How well do first-principles methods describe high quartz (SiO2)?

Shear modulus
- calculated, rev-vdW-DF2: 48.75 GPa
- calculated, SevenNet-0 (machine-learned potential): 33.34 GPa
- calculated, CHGNet 0.3.0 (machine-learned potential): 33.01 GPa
- calculated, MACE-MPA-0 (machine-learned potential): 35.8 GPa
- calculated, PBE: 29.62 GPa
- calculated, BKS (force field): 23.9 GPa
- expt.: 41.5 GPa (beta quartz)

Young's modulus
- calculated, BKS (force field): 68.53 GPa
- calculated, SevenNet-0 (machine-learned potential): 92.27 GPa
- calculated, PBE: 82.79 GPa
- calculated, rev-vdW-DF2: 130 GPa
- calculated, MACE-MPA-0 (machine-learned potential): 98.95 GPa
- calculated, CHGNet 0.3.0 (machine-learned potential): 91.36 GPa
- expt.: 99.1 GPa (beta quartz)

Volume
- calculated, MACE-MPA-0+D3(BJ) (machine-learned potential): 13.81 Å³/atom
- calculated, PBE: 14.02 Å³/atom
- calculated, MACE-MPA-0 (machine-learned potential): 13.98 Å³/atom
- calculated, r2SCAN+D4: 13.64 Å³/atom
- calculated, optB88-vdW: 13.81 Å³/atom
- calculated, PET-OMAD-S+D3(BJ) (machine-learned potential): 13.72 Å³/atom
- calculated, PBE+D3: 13.84 Å³/atom
- calculated, PET-OMat-S+D3(BJ) (machine-learned potential): 13.84 Å³/atom
- calculated, BLYP+D3(BJ): 13.9 Å³/atom
- calculated, HSE06: 13.67 Å³/atom
- calculated, r²SCAN: 13.65 Å³/atom
- calculated, LDA: 13.47 Å³/atom
- calculated, Tersoff (force field): 14.28 Å³/atom
- calculated, PBEsol: 13.83 Å³/atom
- expt.: 13.23 Å³/atom (diffraction)

Bulk modulus
- calculated, CHGNet 0.3.0 (machine-learned potential): 131.2 GPa
- calculated, MACE-MPA-0 (machine-learned potential): 139.5 GPa
- calculated, SevenNet-0 (machine-learned potential): 132.5 GPa
- calculated, BKS (force field): 172.6 GPa
- calculated, PBE: 135 GPa
- calculated, rev-vdW-DF2: 130.1 GPa
- expt.: 54 GPa (high quartz, high-temperature phase)

Cohesive energy
- calculated, AFQMC: 6.454 eV/atom
- calculated, r²SCAN: 6.46 eV/atom
- expt.: 1859 kJ/mol, or 6.422 eV per atom (β-quartz, 873 K, enthalpy of atomisation from thermochemical data)

Transverse speed of sound
- calculated, SevenNet-0 (machine-learned potential): 3.749 km/s
- calculated, MACE-MPA-0 (machine-learned potential): 3.88 km/s
- calculated, PBE: 3.534 km/s
- calculated, rev-vdW-DF2: 4.499 km/s
- calculated, BKS (force field): 3.15 km/s
- calculated, CHGNet 0.3.0 (machine-learned potential): 3.735 km/s
- expt.: 4.015 km/s (β-quartz, single crystal, 1000 K, Hill average from single-crystal constants, resonance)

Lattice constant a
- calculated, PBEsol: 5.083 Å
- calculated, PBE: 5.107 Å
- calculated, r²SCAN: 5.062 Å
- calculated, LDA: 5.042 Å
- calculated, HSE06: 5.064 Å
- expt.: 5.01 Å (high quartz (hexagonal), high-temperature form)
- expt.: 4.999 Å (β-quartz (high temperature), high-temperature phase)
- expt.: 5.038 Å (high-quartz)

Poisson's ratio
- calculated, PBE: 0.398
- calculated, rev-vdW-DF2: 0.333
- calculated, SevenNet-0 (machine-learned potential): 0.384
- calculated, MACE-MPA-0 (machine-learned potential): 0.382
- calculated, BKS (force field): 0.434
- calculated, CHGNet 0.3.0 (machine-learned potential): 0.384
- expt.: 0.194 (high quartz, high-temperature phase)

Lattice constant c
- calculated, HSE06: 5.542 Å
- calculated, PBE: 5.588 Å
- calculated, PBEsol: 5.566 Å
- calculated, LDA: 5.529 Å
- calculated, r²SCAN: 5.544 Å
- expt.: 5.47 Å (β-quartz)
- expt.: 5.457 Å (high quartz, high-temperature form)
- expt.: 5.459 Å (β-quartz)

Density
- calculated, PBEsol: 2.4 g/cm³
- calculated, PBE: 2.371 g/cm³
- calculated, HSE06: 2.431 g/cm³
- calculated, r²SCAN: 2.433 g/cm³
- calculated, LDA: 2.439 g/cm³
- expt.: 2.52 g/cm³ (high quartz, theoretical density, high-temperature phase)
- expt.: 2.53 g/cm³ (β-quartz)